DFT results

Crystal & Space group & Case & Theory & Remark & Highest phonon wavenumber at q = 0 (without LO–TO splitting) [cm-1] & expt. \\
\hline
GaRbAsH & P6_3mc & - & PBEsol & without LO-TO splitting & 1658 & - \\
Zn3FeY4 & P4/mmm & - & PET-OMat-S (machine-learned potential) & without LO-TO splitting & 157 & - \\
HfSeI2 & R3m & - & vdW-DF2 & without LO-TO splitting & 283 & - \\
Ni4P2O9 & Pnma & - & PBEsol & doubtful; without LO-TO splitting & 1199 & - \\
Zn2CuAu & Pmmn & - & r2SCAN & without LO-TO splitting & 200 & - \\
AgTa4 & I4/m & - & SevenNet-l3i5 (machine-learned potential) & doubtful: it relaxed to a cell whose proportions differ from the given one's by over 8%; without LO-TO splitting & 145 & - \\
ZnCa2Te3 & Immm & - & PBEsol & without LO-TO splitting & 190 & - \\
CO2 & P42/mnm & at 3 GPa & LDA & without LO-TO splitting & 2398 & CO2 (alpha-CO2 (cubic), Pa-3): highest zone-centre phonon 2344 cm⁻¹ (film, 65 K, infrared transmission spectroscopy) \\
Ni3Mo & Pmmm & - & GAM & without LO-TO splitting & 276 & - \\
PdFePt2 & Imm2 & - & SevenNet-0 (machine-learned potential) & without LO-TO splitting & 209 & - \\
antiperovskite InLa3N & Pm-3m & +4.5% biaxial strain in the (001) plane & PET-OMat-S (machine-learned potential) & without LO-TO splitting & 320 & - \\
In3Ga4AlN8 & Pm & - & GFN1-xTB (tight binding) & without LO-TO splitting & 526 & - \\
La2Pd3CuAl4 & P-4m2 & - & PET-OMAD-S (machine-learned potential) & without LO-TO splitting & 291 & - \\
Al2Ni2PtCu & Amm2 & - & PBEsol & without LO-TO splitting & 359 & - \\
Ni4AuHf & F-43m & - & PET-OMat-S (machine-learned potential) & without LO-TO splitting & 369 & - \\
CdUO4 & R-3m & - & PBEsol & without LO-TO splitting & 643 & - \\
Sr2CdO2I2 & C2/m & - & LDA & without LO-TO splitting & 557 & - \\
BaInVF6 & P312 & - & SevenNet-l3i5 (machine-learned potential) & without LO-TO splitting & 443 & - \\
PbHg3Te4 & P-43m & - & r2SCAN & without LO-TO splitting & 118 & - \\
PdTe & Fm-3m & +0.5% biaxial strain in the (001) plane & PET-OMat-S (machine-learned potential) & without LO-TO splitting & 132 & - \\
montroydite (mercuric oxide) & Pnma & -1.5% uniaxial strain along [100] & rev-vdW-DF2 & without LO-TO splitting & 547 & - \\
Y2SrSe4 & P2/m & - & PET-OMAD-S (machine-learned potential) & without LO-TO splitting & 217 & - \\
Cu2In3Sn2 & C2/m & - & PBEsol & without LO-TO splitting & 162 & - \\
C6H11I3N2O & P2_1/c & - & PBEsol & without LO-TO splitting & 3430 & - \\
Sc5BSn3 & P6_3/mcm & - & SevenNet-0 (machine-learned potential) & without LO-TO splitting & 401 & - \\
TaHf5C6 & C2/m & - & PET-OMAD-S (machine-learned potential) & without LO-TO splitting & 689 & - \\
Ag7Ni2 & Fmmm & - & PET-OMat-S (machine-learned potential) & without LO-TO splitting & 178 & - \\
GaMnCu2 & Fm-3m & - & MACE-MPA-0 (machine-learned potential) & without LO-TO splitting & 198 & - \\
SiSn & P63mc & +2% biaxial strain in the (0001) plane & r2SCAN & without LO-TO splitting & 341 & - \\
Al4NP2Sb & Pm & - & PET-MAD-S 1.6 (machine-learned potential) & without LO-TO splitting & 588 & - \\
Y2SO6 & I-42m & - & MACE-MPA-0 (machine-learned potential) & without LO-TO splitting & 1112 & - \\
NiPtFe3Mn & Pmm2 & - & PBEsol & doubtful; without LO-TO splitting & 272 & - \\